crystal, space group, case, observed, functional, remark, result
O2V(R), -, -, -, PBEsol+U, -, "near-Fermi-level density of states (DOS, window half-width ≈ 0.2 eV) 0.550 states/eV per atom; spin polarisation of the electronic states near the Fermi level 100 %; largest single-site spin moment (m_max) 1.169 μ_B"
SrSnO3, Imma, +1.2% uniaxial strain along [010], unstrained SrSnO3 (Pnma): volume = 13.13 Å³/atom (diffraction), r2SCAN meta-GGA, -, cell volume per atom 13.4 Å³ per atom
AsPZn, "I2_12_12_1, No. 24", -, -, PBEsol+D3, doubtful: it includes the strain energy of another functional's geometry, E_f -0.09 eV per atom
HfSc2Pt2Ag3, Amm2, at 10 GPa, -, r2SCAN meta-GGA, -, cell volume per atom 17.5 Å³ per atom